DFT results

According to PBE0, MgPdF6 (R-3) has a volume of 12.6 Å³/atom. In experiments on it, the volume is 12.06 Å³/atom (diffraction).
At the r2SCAN level, RbNi2S2 (I4/mmm) shows a theoretical band gap of 0.00 eV.